Formula	Symmetry	System	Method	Remark	Result	lab value
HfMoFe4 intermetallic	F-43m	Sc substituting for Hf, 1 out of 4	PBEsol	-	substitution energy 0.39 eV	-
SSeSn	C2/m	2D form, 1 ML	HSE06+D3	-	calculated smallest direct gap 1.833 eV; hole mass (harmonic mean over directions) 0.396 m_e	-
orthorhombic molybdenum hemicarbide	-	(110) face, film thickness 3.7 Å	SevenNet-l3i5 (machine-learned potential)	-	surface energy 2.83 J/m²	-
TiMo2Al8 intermetallic	Cm	W substituting for Mo (next to 12 Al), 1 out of 10	HSE06	-	density of states within about 0.4 eV of the Fermi level 0.299 states/eV per atom	-
A15 AlV3	-	-	HSE06	-	density of states within about 0.4 eV of the Fermi level 1.147 states/eV per atom	-
V9Mo2 intermetallic	C2/m	-	vdW-DF3-opt2	-	density of states within about 0.4 eV of the Fermi level 1.343 states/eV per atom	-
B2CaInO6	R-3	Si substituting for In, 1 out of 4	HISS	-	density of states within about 0.4 eV of the Fermi level 0.341 states/eV per atom	-
In4PAs3	R-3m	(11-20) surface, 5.9 Å film	PBEsol	-	calculated band gap 0.00 eV	-
Ni2AgIn2 intermetallic	P3m1	(11-20) face, film thickness 8.6 Å	HSE06	doubtful: it includes the strain energy of another functional's geometry	surface energy 1.04 J/m²	-
AgCNO	R3m	neutral Li at an interstitial site, 32-atom supercell, referenced to the pure elements	PBEsol	doubtful: the cell's symmetry or starting geometry may have kept it from a lower structure	formation energy -0.82 eV	-
AgMnSe2 (silver manganese selenide)	P-3m1	neutral Mn on the Ag site, 36-atom host supercell	r²SCAN+rVV10	-	density of states within about 0.4 eV of the Fermi level 0.357 states/eV per atom; spin polarisation near the Fermi level 94.66 %; net spin moment of the cell 42 μB; largest spin moment on one atom 4.545 μB	-
CN3Zr4	P-1	Cl substituting for C, 1 out of 4	r²SCAN	-	substitution energy 2.05 eV	-
HP2-silicon(IV) sulfide	-	-	AM05	doubtful: it includes the strain energy of another functional's geometry	formation energy -0.62 eV per atom	SiS2 (Ibam): formation enthalpy -250.6 kJ/mol (298 K)
ordered SnGe0.5Si1.5N4	C2/m	Al substituting for Si (6-fold site), 1 out of 6	DD-PBE0	doubtful: the moment doesn't fit the electron count, so bands are partly filled on this k-mesh	calculated widest gap near the Fermi level 1.778 eV; calculated gap between filled and empty levels 0.000 eV; net spin moment of the cell 0.778 μB; largest spin moment on one atom 0.121 μB	-
PdPtNi3GeSi3	Pm	-	vdW-DF2	-	density of states within about 0.4 eV of the Fermi level 0.415 states/eV per atom	-
AsFrNa2S4	I-42m	(100) face, film thickness 7.2 Å	HSE06	-	mean distance to the nearest neighbour 2.461 Å; distance between the film's outermost nuclei 6.215 Å; shortest distance between two atoms 2.139 Å	-
MnAl2Si (manganese aluminum silicide)	P63/mmc	-	r²SCAN	-	lattice constant a 3.970 Å; lattice constant c 7.943 Å	-
Ta2CSb2	R-3m	sheet, 1 layer	MS-B86bl	doubtful	work function 4.36 eV	-
Co6Ni3Cu intermetallic	Amm2	(110) face, film thickness 7.6 Å	r²SCAN	-	mean distance to the nearest neighbour 2.390 Å; distance between the film's outermost nuclei 6.987 Å; shortest distance between two atoms 2.329 Å	-
HfPo	P63/mmc	(11-20) face, film thickness 3.7 Å	r²SCAN	-	surface energy 0.59 J/m²	-
U2RuGa8 intermetallic	P4/mmm	-	HSE06	not the ground state	density of states within about 0.4 eV of the Fermi level 0.322 states/eV per atom; spin polarisation near the Fermi level -1.82 %; largest spin moment on one atom 2.253 μB	-
Ti2SnS6 (titanium tin sulfide)	P-31m	-	r²SCAN+D3(BJ)	-	lattice constant a 6.077 Å; lattice constant c 5.783 Å	-
Ir3RhIn4 intermetallic	I4/mmm	(100) face, film thickness 4.6 Å	MACE-MPA-0 (machine-learned potential)	-	surface energy 1.26 J/m²	-
KTlCu2Cl4 (potassium thallium copper chloride)	I222	(010) face, film thickness 11.0 Å	PBEsol	-	electron affinity 3.13 eV	-
CGe9Si2	P3m1	Bi substituting for Si (site 2 of 2), 1 out of 6	GFN1-xTB (tight binding)	-	density of states within about 0.4 eV of the Fermi level 0.174 states/eV per atom	-
Rh2NiGe (rhodium nickel germanide)	Fm-3m	-	HISS	doubtful: the cells may be in different spin or electronic states, so their differences needn't come from the stated change	magnetic moment 0.39 μB per atom	saturation moment per atom 0.1425 μB (4.2 K, magnetization)
Sr3Cu2In4 intermetallic	C2/m	(110) face, film thickness 4.3 Å	r²SCAN	-	surface energy 0.70 J/m²	-
NbMo2Pt2Si6 (niobium molybdenum platinum silicide)	Cm	-	HSE12s	-	density of states within about 0.4 eV of the Fermi level 0.362 states/eV per atom	-
Y2RuIn3 intermetallic	P63/mmc	(10-10) face, film thickness 15.0 Å	LDA	doubtful: it includes the strain energy of another functional's geometry	surface energy 1.23 J/m²	-
ordered WS1.5Se0.5	P1	P substituting for S (site 2 of 3), 1 out of 18	r²SCAN+rVV10+SOC	doubtful: it includes the strain energy of another functional's geometry	substitution energy 1.87 eV	-
YCuSi (yttrium copper silicide)	P63/mmc	(11-20) face, film thickness 6.1 Å	r²SCAN+D3(BJ)-ATM	-	density of states within about 0.2 eV of the Fermi level 0.778 states/eV per atom	-
α-hafnium metal	-	(0001) face, film thickness 15.0 Å	r²SCAN	-	surface energy 1.95 J/m²	-